compound & symmetry & system & method & remark & result & expt. \\
\hline
Sr2Fe2OS2F2 & I4/mmm & - & MACE-MPA-0 (machine-learned potential) & - & atomic volume 17.6 A^3/atom & volume = 16.32 Å³/atom (293 K, diffraction) \\
tetragonal CuNb2Ru & P4/mmm & - & DFT-HSE06 & - & heat of formation -0.09 eV/atom & - \\
BeCdPb2P4 & I-4 & - & DFT-HSE06 & - & calculated direct band gap 0.507 eV & - \\
PbGe3Se2Te2 & Cm & - & DFT-r2SCAN & doubtful & hole conductivity effective mass (directional harmonic mean) 0.315 mₑ & - \\
MgLaScIn & Imm2 & - & SG4 & - & atomic volume 25.7 A^3/atom & - \\
InAlP2 & Pmn21 & - & DFT-PBEsol & - & atomic volume 22.7 A^3/atom & - \\
monoclinic silicon phosphide (SiP) & C2/m & uniaxially strained by -1.5% along [010] & rVV10 & - & frequency of the lowest Γ-point optical mode (negative values denote imaginary frequencies) 95.01 cm^-1 & - \\
orthorhombic CdSSeZn & Pmm2 & ε_biax = -1.2% in the (001) plane & DFT-r2SCAN & - & strain energy 1.707 meV per atom; mean in-plane stress (negative in compression) -0.818 GPa & - \\
orthorhombic AgBaSTe2Y & Cmcm & - & PET-OMAD-S (machine-learned potential) & - & atomic volume 28.1 A^3/atom & - \\
4H-zinc sulphide & - & ε_biax = +1.2% in the (0001) plane & PET-OMat-S (machine-learned potential) & - & average κL at room temperature 22.41 W/(m·K); lattice thermal conductivity perpendicular to the c axis at room temperature 22.96 W/(m·K); κL,c(300 K) 21.30 W/(m·K); isotopically pure lattice thermal conductivity κ_pure at room temperature, averaged over x, y and z 23.80 W/(m·K) & unstrained ZnS (phase not stated): thermal conductivity = 0.27 W/(cm K) (300 K, pulse method); unstrained ZnS (sphalerite, F-43m): thermal conductivity = 26.6 W/(m K); unstrained ZnS (wurtzite, P63mc): thermal conductivity = 27 W/(m K) (in the basal plane) \\
tetragonal zinc silicon nitride (ZnSiN2) & I-42d & - & WC & - & electron effective mass 0.37 mₑ & - \\
tetragonal CaNNbO2 & P4mm & - & MACE-MPA-0 (machine-learned potential) & - & Hill-averaged shear modulus GH 45.87 GPa; Hill Young's modulus EH 119.6 GPa; elastic stiffness c11 206.0 GPa; elastic stiffness c12 59.21 GPa; elastic stiffness c13 83.36 GPa; elastic stiffness c33 100.1 GPa & - \\
cubic CdLaMgSc & F-43m & - & r2SCAN+D3(BJ) & - & atomic volume 26.1 A^3/atom & - \\
rhombohedral Mg2Pb2S5Sn & R3m & - & PET-OMat-S+D3(BJ) (machine-learned potential) & - & atomic volume 21.9 A^3/atom & - \\
tetragonal Ir2Mg2Y & I4/mmm & - & optB88-vdW & - & atomic volume 19.6 A^3/atom & - \\
tetragonal P2Ru2Y & I4/mmm & cell parameters taken from ScRu2P2 & optB88-vdW & - & electronic density of states near the Fermi level (within about 0.2 eV) 0.368 states/eV per atom & - \\